Cs1 Cu1 F6 [R-3, #148] by PBEsol -> average volume per atom 16.3 A^3/atom
MnCoSn2 [P6/mmm], spins 120° order by PBEsol -> maximum spin magnetic moment on a single atom 2.191 μ_B, N(E) within ~0.4 eV of EF 0.922 states/eV per atom
Co5 Hf1 [Cmmm, #65] by PBEsol (remark: without LO-TO splitting) -> highest optical phonon frequency at Γ 290 1/cm
S1 Se2 [P2_1, #4], at p = 8 GPa by GLLB-SC -> electron band mass 0.39 m₀
Ac2SiI2 [P-3m1], +2% biaxial strain in the (0001) plane, other dimensions held by rev-vdW-DF2 -> computed direct gap Eg,dir 0.435 eV
Mg1 Pt9 Zr2 [P4/mmm, #123] by HSE06 -> computed band gap 0.00 eV
ZrSnTeS2Se [Cm] by r²SCAN+rVV10 -> average Zr-site bond length (6 nearest neighbors) 2.714 Å
Si3 U1 [Pm-3m, #221], +0.5% equibiaxial strain in (001) by r2SCAN -> average volume per atom 16.2 A^3/atom; vs expt.: unstrained Si3 U1 (Pm-3m): volume = 16.44 Å³/atom (diffraction)
Co2 Fe9 Pd1 [P4/mmm, #123] by r2SCAN -> total magnetic moment per atom 2.43 μB/atom
Ge1 Mn1 Pt1 [P6_3/mmc, #194] by HSE06 (remark: doubtful: it includes the strain energy of another functional's geometry) -> formation energy per atom -0.50 eV/atom
Al1 Co2 Pd2 Ti2 Zn1 [P-4m2, #115] by HSE06 -> computed band gap 0.00 eV
ordered Zn0.2Hg0.8Se0.4Te0.6 [I-4m2, #119], with the lattice vectors of CdHg4Se2Te3 by SevenNet-l3i5 (machine-learned potential) -> VRH shear modulus G 13.76 GPa, E_Hill 36.10 GPa, second-order elastic constant C11 56.12 GPa, second-order elastic constant C12 13.96 GPa, second-order elastic constant C13 26.38 GPa, second-order elastic constant C33 41.68 GPa
Bi1 O4 Sb1 [Cmmm, #65] by HSE06 -> computed direct gap Eg,dir 3.110 eV
Ga3 La1 Zn1 [I-4m2, #119], +5.4% shear deformation between [100] and [001] by PBEsol -> N(E) within ~0.2 eV of EF 0.257 states/eV per atom, ΔE vs. the undeformed cell 5.204 meV/atom, stress in shear 2.184 GPa
Ba1 Nb1 S3 [Pm-3m, #221] by r²SCAN+SOC -> computed band gap 0.00 eV
C3H6CrN2O6 [P21/m], -1.5% biaxial strain in the (001) plane by SG4 (remark: doubtful) -> directional harmonic mean hole mass ⟨1/mh*⟩⁻¹ 4.947 m₀